Calculated properties

| formula | space group | system | experimental value | functional | remark | result |
|---|---|---|---|---|---|---|
| α-quartz SiO2 | P3221 | - | volume = 12.56 Å³/atom (diffraction) | PBEsol | - | volume 12.8 Å³ per atom |
| intermetallic BaMgPd2Zn2 | No. 164 | (11-20) biaxial strain, ε = +0.5% | - | r²SCAN | - | density of states within about 0.2 eV of the Fermi level 0.407 states/eV per atom; energy relative to the unstrained cell 0.162 meV/atom; mean in-plane stress, positive in tension 0.327 GPa |
| ordered LiVSe0.5S2.5 | No. 1 | - | - | PBEsol | doubtful: it relaxed to a cell whose proportions differ from the given one's by over 8% | energy of formation -0.75 eV per atom |
| Mn2GaC (manganese gallium carbide) | No. 12 | - | - | r²SCAN | - | volume 11.4 Å³ per atom |
| intermetallic CrNi2Pd | No. 123 | - | - | optB88-vdW | - | density of states within about 0.4 eV of the Fermi level 1.231 states/eV per atom; spin polarisation near the Fermi level 62.97 %; largest spin moment on one atom 2.336 μB |
| KMg4Sb3 (potassium magnesium antimonide) | No. 166 | (0001) biaxial strain, ε = +3% | - | optB88-vdW | - | volume 31.7 Å³ per atom |
| wurtzite BP | No. 186 | - | BP (F-43m): volume = 11.77 Å³/atom (diffraction) | PET-OMAD-S (machine-learned potential) | - | volume 11.6 Å³ per atom |
| NiW3B4 (nickel tungsten boride) | No. 8 | +1.8% shear deformation between [100] and [010] | - | PBEsol | - | density of states within about 0.2 eV of the Fermi level 0.387 states/eV per atom; energy relative to the unstrained cell 1.868 meV/atom; shear stress 3.364 GPa |
| TiNi2Pb | Fm-3m | - | - | PBEsol | - | lowest optical phonon at the zone centre (negative if imaginary) 111.4 cm⁻¹ |
| TaWS3Se | P3m1 | - | - | r2SCAN+D3(BJ)+SOC | - | density of states within about 0.2 eV of the Fermi level 0.369 states/eV per atom |
| MgRh2NiC (magnesium rhodium nickel carbide) | No. 123 | (110) biaxial strain, ε = -2.4% | - | MACE-MPA-0 (machine-learned potential) | - | volume 12.1 Å³ per atom |
| LiCa2PO | No. 123 | - | - | MACE-MPA-0 (machine-learned potential) | - | elastic constant C44 42.15 GPa; Poisson's ratio (Hill average) 0.211; longitudinal speed of sound in a polycrystal 6.979 km/s; transverse speed of sound in a polycrystal 4.225 km/s; elastic Debye temperature 534.4 K |
| MoSi2C3 | No. 156 | - | - | r²SCAN | without LO-TO splitting | top optical phonon 793 cm⁻¹ |
| HfZrSnS6 (hafnium zirconium tin sulfide) | No. 146 | under 2 GPa pressure | - | rVV10 | - | volume 22.2 Å³ per atom |
| VNbCN | No. 166 | - | - | HSE03 | - | density of states within about 0.2 eV of the Fermi level 0.357 states/eV per atom |
| zinc-blende Si0.5Ge0.5 | - | - | - | r²SCAN | - | lattice constant a 5.545 Å; density 3.923 g/cm³; mean distance to the nearest neighbour 2.401 Å; mean distance from Si to its 4 nearest neighbours 2.401 Å |
| AlTe | Fm-3m | - | - | rVV10 | - | density of states within about 0.2 eV of the Fermi level 0.477 states/eV per atom; mean Fermi velocity 9.246 10⁵ m/s |
| Sc2SiGeO7 | No. 8 | (001) biaxial strain, ε = -0.75% | - | PET-OMat-S (machine-learned potential) | - | energy relative to the unstrained cell 0.802 meV/atom; mean in-plane stress, positive in tension -1.374 GPa |
| BSe | No. 166 | - | - | PBEsol on HSE06 bands+SOC | - | hole mobility at 300 K (in the strained plane, on average) 189.0 cm²/(V s) |
| intermetallic NiPt5Cu4Ga2 | No. 12 | - | - | r²SCAN | - | shortest distance from Ni to its first shell of neighbours 2.631 Å; longest distance from Ni to its first shell of neighbours 2.707 Å |
| ZrCuSi2 (zirconium copper silicide) | No. 129 | using the ZrCuGe2 cell parameters | - | HSE06 | - | density of states within about 0.2 eV of the Fermi level 0.341 states/eV per atom |
| BaAl2Ge2O8 | No. 147 | - | - | mTASK | - | theoretical band gap 6.94 eV |
| Nb3VC2Si2 | No. 6 | - | - | AM05 | doubtful: it includes the strain energy of another functional's geometry | energy of formation -0.55 eV per atom |
| rhombohedral graphite (C) | R-3m | at 4.5 GPa | C (diamond, Fd-3m) at ambient pressure: highest zone-centre phonon = 1332 cm⁻¹ (single crystal, Raman) | optPBE-vdW | doubtful: the k-mesh, or the interpolation on it, may be too coarse; without LO-TO splitting | top optical phonon 1554 cm⁻¹ |
| TiTa2N (titanium tantalum nitride) | No. 129 | - | - | SCAN+rVV10 | - | density of states within about 0.2 eV of the Fermi level 0.569 states/eV per atom |
| intermetallic MgScCuSn | No. 216 | - | - | PBEsol | without LO-TO splitting | top optical phonon 231 cm⁻¹ |
| CdHgZn6Te8 | P3m1 | - | - | Stillinger-Weber (force field) | - | volume 29.7 Å³ per atom |
| HfTe (hafnium telluride) | No. 109 | - | - | r²SCAN | - | volume 23.5 Å³ per atom |
| In2GaN2As | No. 156 | - | - | HSE06 | doubtful: it includes the strain energy of another functional's geometry | energy of formation 0.00 eV per atom |
| AlB2-type NbB2 | P6/mmm | - | band gap = 0 eV (a metal, no gap) | sX-LDA | - | theoretical band gap 0.00 eV |
| ordered In0.25Ga0.75Sb0.25As0.75 | No. 38 | - | - | HSE06 | - | theoretical smallest direct gap 0.667 eV |
| Ruddlesden-Popper Rb3Cd2Cl7 | - | - | - | optB88-vdW | - | elastic constant C33 45.94 GPa; elastic constant C44 6.49 GPa; Poisson's ratio (Hill average) 0.321; longitudinal speed of sound in a polycrystal 3.462 km/s; transverse speed of sound in a polycrystal 1.778 km/s; elastic Debye temperature 189.7 K |